Simulation summary

* zircon-type HfSiO₄, ε_[001] = +0.5%, uniaxial: r2SCAN volume 10.8 Å³ per atom [experiment: unstrained HfSiO4 (I41/amd): volume = 10.73 Å³/atom (diffraction)]